Task: estimate the AK13 result for BaSrCa2As2O (I4mm).
Answer: electron effective mass 0.38 electron masses

Task: estimate the HSE12+SOC result for Ti2MnRh2PdGa2 (P-4m2, no. 115).
Answer: density of states within about 0.2 eV of the Fermi level 0.185 states/eV per atom

Task: estimate the DFT (PBEsol) result for Ru2NiSn3 (Cmmm, no. 65).
Answer: elastic Debye temperature 354.9 K

Q: What does r²SCAN+D3(BJ)-ATM give for C12H12I4CuN2 (P-1, no. 2) (remark: doubtful: it includes the strain energy of another functional's geometry)?
A: The formation energy is -0.16 eV per atom.

Task: estimate the r2SCAN meta-GGA result for Al2Te3 (I41md, no. 109).
Answer: bulk modulus 21 GPa

Q: What does DFT (PBEsol) give for RhSbS (Pmn21, no. 31)?
A: The volume is 18.7 Å³ per atom.

Q: What does r2SCAN meta-GGA give for FeGaO4 (I41md) (+1.6% biaxial strain in the (001) plane)?
A: The strain normal to the (001) plane is -0.927 %.

Task: estimate the optB86b-vdW result for AgCuIn4 (C2/m, no. 12).
Answer: density of states within about 0.2 eV of the Fermi level 0.369 states/eV per atom

Q: What does PET-OMAD-S+D3(BJ) (machine-learned potential) give for Rb4Te3Se (Pm, no. 6) ((001) biaxial strain, ε = +3%)?
A: The volume is 34.3 Å³ per atom.

Q: What does PBEsol+D3(BJ) give for CdBi2S4 (R-3m, no. 166) (uniaxially strained by +1.5% along [1-100], zero transverse strain)?
A: The calculated band gap is 0.49 eV.

Task: estimate the HSE06 hybrid DFT result for MgPb3S4 (C2/m, no. 12) ((001) biaxial strain, ε = +2%).
Answer: calculated smallest direct gap 1.883 eV, hole mass (harmonic mean over directions) 0.263 m_e, energy relative to the unstrained cell 5.698 meV/atom and mean in-plane stress, positive in tension 1.858 GPa

Q: What does DFT (PBEsol) give for InAl3SbAs3 (Pmm2, no. 25)?
A: The longitudinal speed of sound in a polycrystal is 4.926 km/s, the transverse speed of sound in a polycrystal is 2.732 km/s and the elastic Debye temperature is 307.0 K.

Task: estimate the rVV10 result for LiC2N3 (Cmcm, no. 63).
Answer: electron effective mass 1.07 electron masses

Q: What does DFT (PBEsol) give for Ba4CrCuF12 (C2/m, no. 12)?
A: The volume is 15.5 Å³ per atom.

Q: What does PBEsol+D3(BJ) give for a sheet of AgSbGa2S5 (+1% biaxial strain in its plane) (remark: doubtful: the k-mesh, or the interpolation on it, may be too coarse)?
A: The work function is 3.90 eV.

Q: What does PET-MAD-S 1.6 (machine-learned potential) give for RbKZnTe (F-43m, no. 216)?
A: The shear modulus (Hill average) is 8.38 GPa, the Young's modulus (Hill average) is 21.35 GPa, the elastic constant C11 is 23.68 GPa, the elastic constant C12 is 11.78 GPa, the elastic constant C44 is 10.54 GPa and the Poisson's ratio (Hill average) is 0.274.

Q: What does r2SCAN meta-GGA give for AgLiWO4 (C2, no. 5) (C2 ordering)?
A: The volume is 14.0 Å³ per atom.

Task: estimate the r²SCANh+SOC result for CaSn2S3 (P-3m1, no. 164) (at p = 4.5 GPa).
Answer: calculated band gap 0.78 eV

Task: estimate the r2SCAN meta-GGA result for MoAg2 (Immm, no. 71).
Answer: formation energy 0.66 eV per atom

Q: What does AM05 give for Ca2Mg3Cu2 (C2/m)?
A: The density of states within about 0.2 eV of the Fermi level is 0.483 states/eV per atom.

Q: What does mBEEF give for BaAl2HfO6 (R-3, no. 148)?
A: The calculated band gap is 4.56 eV.

Q: What does HSE06 hybrid DFT give for Na2LiSbSe4 (I-4)?
A: The electron effective mass is 0.62 electron masses.

Q: What does DFT-LDA give for MgPbMn2Te4 (R3m) (remark: not the ground state; doubtful: it includes the strain energy of another functional's geometry)?
A: The formation energy is 0.05 eV per atom.

Task: estimate the HSE06 hybrid DFT result for RbLiCrO4 (P31c).
Answer: volume 16.7 Å³ per atom
In the lab, RbLiCrO4 (P63) shows a volume of 16.92 Å³/atom (diffraction).

Q: What does SevenNet-0 (machine-learned potential) give for Gd4SnPTe2 (P2/m, no. 10)?
A: The lowest optical phonon at the zone centre (negative if imaginary) is 45.11 cm⁻¹.

Task: estimate the r²SCAN+D3(BJ) result for SiSSe (P21/c, no. 14) (under uniaxial strain of +2% in the [001] direction).
Answer: onset of strong absorption (10 per μm) 3.790 eV, reflectance at 589 nm 17.85 %, refractive index at 589 nm 2.463, extinction coefficient at 589 nm 0.000, refractive index at 193 nm 2.469 and extinction coefficient at 193 nm 1.551

Task: estimate the HSE06+D3(BJ) result for Te (P212121).
Answer: density of states within about 0.4 eV of the Fermi level 0.392 states/eV per atom

Q: What does HSE06 hybrid DFT give for FeCo2Pb (Fm-3m, no. 225)?
A: The bulk modulus is 105 GPa.

Task: estimate the SOGGA result for HfAuF6 (Fm-3m, no. 225).
Answer: formation energy -2.51 eV per atom

Task: estimate the BLYP result for MgIn2ZrN4 (Pmm2) (remark: doubtful: it includes the strain energy of another functional's geometry).
Answer: formation energy -0.49 eV per atom

Task: estimate the PBEsol+SOC result for SrCuTeO6 (P-31c, no. 163) (remark: doubtful: the cells may be in different spin or electronic states, so their differences needn't come from the stated change).
Answer: density of states within about 0.4 eV of the Fermi level 0.506 states/eV per atom

Q: What does DFT-LDA give for Ba2BiTaO6 (C2/m, no. 12) (under uniaxial strain of +0.75% in the [001] direction)?
A: The energy relative to the unstrained cell is 0.483 meV/atom and the uniaxial stress, positive in tension is 1.360 GPa.